Q: What does rVV10 give for trigonal GeSc3SbS7 (P3m1)?
A: The formation energy is -1.39 eV/atom.

Task: estimate the PBE+D3 result for rhombohedral BiSbTe3 (R3m) (remark: doubtful: it includes the strain energy of another functional's geometry).
Answer: formation energy -0.18 eV/atom

Q: What does PBE+D3(BJ) give for monoclinic MgSn2O3 (P2_1/m)?
A: The lattice constant a is 6.030 Å, the lattice constant b is 3.996 Å, the lattice constant c is 8.591 Å, the density is 5.017 g/cm³, the mean distance to the nearest neighbour is 2.090 Å and the β of the conventional cell is 97.98 °.

Experiment gives Ni (Fm-3m) an ordered moment of 0.6 μB (for Ni, reduced to saturation at 0 K).
Task: estimate the PW91 result for Ni.
Answer: density of states within about 0.2 eV of the Fermi level 1.685 states/eV per atom, mean Fermi velocity 2.790 10⁵ m/s, spin polarisation near the Fermi level -79.07 % and largest spin moment on one atom 0.628 μB

Task: estimate the DFT-PBE result for tetragonal Fe3Co3Ga2C (P4mm) (at 3 GPa).
Answer: density of states within about 0.2 eV of the Fermi level 0.668 states/eV per atom, spin polarisation near the Fermi level -64.54 % and largest spin moment on one atom 2.274 μB

Task: estimate the rigid-ion Morse (force field) result for tetragonal Ba2ZrTiO6 (P4/mmm) (+1.5% uniaxial strain along [001]) (remark: doubtful).
Answer: volume 14.0 Å³/atom

Q: What does DFT-PBE give for tetragonal PbVO2S (P4/mmm) (at 3 GPa)?
A: The change in volume is -2.570 %.

Task: estimate the PET-OMat-S (machine-learned potential) result for tetragonal YAu4Al8 (I4/mmm).
Answer: formation energy -0.37 eV/atom

Q: What does DFT (LDA) give for a sheet of Cr3Se4 (+2% uniaxial strain along a shortest lattice vector, other dimensions held)?
A: The net magnetic moment is 1.43 μB/atom.

Q: What does DFT-PBEsol give for monoclinic PtPdNi2Ge4 (Pm) (-2.4% biaxial strain in the (001) plane)?
A: The volume is 14.2 Å³/atom.

Q: What does DFT (r2SCAN) give for orthorhombic TiVO4 (Pmmm) (-1.5% biaxial strain in the (001) plane)?
A: The net magnetic moment is 0.17 μB/atom.

Q: What does DFT (LDA) give for β-SnSe (Cmcm) (+1% biaxial strain in the (010) plane)?
A: The lowest optical phonon at the zone centre (negative if imaginary) is -42.72 cm⁻¹.